Simulation summary

- Rb₄Li₄Te₃Se (No. 107): mBEEF E_f -1.25 eV per atom
- YZrGe (No. 129): WC E_f -0.78 eV per atom
- Mo₇Ge (No. 200): MACE-MPA-0 (machine-learned potential) E_f 0.01 eV per atom
- ordered Sn₀.₂₅Ge₀.₃₇₅Si₀.₃₇₅ (No. 8): LDA E_f 0.08 eV per atom
- Cs3P (P6/mmm): LDA E_f -0.16 eV per atom
- In₂GaAl₂N₅ (No. 44): r²SCAN E_f -0.75 eV per atom
- TiV2TaSi4 (Pmm2): PET-OMat-S (machine-learned potential) E_f -0.35 eV per atom
- MgV₂Br₆ (No. 12): LDA (remark: not the ground state; doubtful: it includes the strain energy of another functional's geometry) E_f -1.32 eV per atom
- Ba₂GaTaO₆ (No. 225): HSE06 E_f -2.83 eV per atom
- MoMn₂Pt (No. 123): PET-OMat-S (machine-learned potential) E_f -0.17 eV per atom
- TiNb2Ir9 (P-3m1): MS1 (remark: doubtful: it includes the strain energy of another functional's geometry) E_f -0.71 eV per atom
- M-yttrium tantalate (No. 15): MS0 E_f -3.47 eV per atom; vs expt.: formation enthalpy -2067 kJ/mol, or -3.571 eV/atom (powder, 298 K, oxide melt solution calorimetry)
- Ga2Al3N5 (Imm2): PET-OMat-S (machine-learned potential) E_f -1.07 eV per atom
- Ti₂PtPdGa₂ (No. 187): HSE06 (remark: doubtful: it includes the strain energy of another functional's geometry) E_f -0.84 eV per atom
- MgAg2Te2 (P-3m1): vdW-DF3-opt2 E_f -0.32 eV per atom
- Pt10GaSn (P-1): r2SCAN+SOC (remark: doubtful: it includes the strain energy of another functional's geometry) E_f -0.21 eV per atom
- Na2HgSiTe4 (I-42m): LDA E_f -0.34 eV per atom
- SrZn₂InSi (No. 107): PET-OMat-S (machine-learned potential) E_f -0.28 eV per atom
- NiRu₂Al₃ (No. 164): HSE06 (remark: doubtful: it includes the strain energy of another functional's geometry) E_f -0.90 eV per atom
- Bi₂Te₅ (No. 43): PET-OMat-S (machine-learned potential) E_f -0.03 eV per atom
- ordered Sn₀.₄Si₀.₆ (No. 8): HSE06 E_f 0.14 eV per atom
- TiZr₂ (No. 139): PBEsol (remark: doubtful: it relaxed to a cell whose proportions differ from the given one's by over 8%) E_f 0.06 eV per atom
- ZrTiRh (No. 129): r²SCAN E_f -0.60 eV per atom
- In₇Sn₃ (No. 12): BEEF-vdW E_f 0.02 eV per atom
- VWCo₂Sb₂ (No. 115): r²SCAN E_f 0.07 eV per atom
- BeZn₃Cd₂S₄Se₂ (No. 1): r²SCAN E_f -0.92 eV per atom
- Zr₂AuCu (No. 65): r2SCAN+rVV10 E_f -0.28 eV per atom
- calcium magnesium oxide (CaMgO₂) (No. 129): r²SCAN E_f -2.85 eV per atom
- MgScYAl (No. 216): r²SCAN E_f -0.31 eV per atom
- AgAsS (No. 62): r2SCAN+D4 (remark: doubtful: it includes the strain energy of another functional's geometry) E_f -0.15 eV per atom
- La₃GeS₂ (No. 164): HSE06 E_f -1.89 eV per atom
- ScPdCu4 (F-43m): HSE06 E_f -0.37 eV per atom